Simulation summary

MACE-MPA-0 (machine-learned potential) gives ordered W0.5Mo0.5N (space group P63/mmc, No. 194) (+3% axial strain in the [1-100] direction) a strain energy per atom of 14.36 meV/atom and a longitudinal stress in uniaxial tension (+) or compression (−) of 14.89 GPa.
PBE gives Pd4GeSi (space group P-6m2) (at 3 GPa) a volume per atom of 14.6 Å3/atom.
GFN1-xTB (tight binding) gives GeSi3C3Sn (space group P3m1, No. 156) (+0.8% axial strain in the [11-20] direction) an average DOS within approximately ±0.2 eV of the Fermi level of 0.053 states/eV per atom, a strain energy per atom of 0.537 meV/atom and a longitudinal stress in uniaxial tension (+) or compression (−) of 1.615 GPa.
PBE+D3(BJ) predicts that ordered W0.5Mo0.5Se2 (space group P-6m2, No. 187) (-0.75% axial strain in the [0001] direction) (remark: without LO-TO splitting) has an ω_max(Γ) of 349 cm^-1.
Experiment gives unstrained NiCo (alloy, Fm-3m) an ordered moment of 1.8 μB (for Co, neutron diffuse scattering). PBEsol gives NiCo (space group P4/mmm, No. 123) ((001) in-plane biaxial strain of +0.75%) an average DOS within approximately ±0.2 eV of the Fermi level of 1.190 states/eV per atom, a spin polarization ratio near the Fermi energy of -72.69 %, a largest local magnetic moment (spin contribution) of 1.647 μB, a strain energy per atom of 0.951 meV/atom and a ⟨σ∥⟩ (tension positive) of 2.182 GPa.
PET-OMAD-S (machine-learned potential) predicts that Ba10N5ClBr4 (space group R-3m) (+2.25% uniaxial strain along [11-20]) has a strain energy per atom of 1.722 meV/atom and a longitudinal stress in uniaxial tension (+) or compression (−) of 0.871 GPa.
r2SCAN+D3(BJ)-ATM gives SnTiSr2O6 (space group Pmm2, No. 25) (pressurized to 2.5 GPa) a volume per atom of 12.4 Å3/atom.
PBEsol gives Cs2Tl2Br3Cl3 (space group Fmm2) (+0.8% uniaxial strain along [010]) a mh* (harmonic average over directions) of 0.490 mₑ, a strain energy per atom of 0.187 meV/atom and a longitudinal stress in uniaxial tension (+) or compression (−) of 0.260 GPa.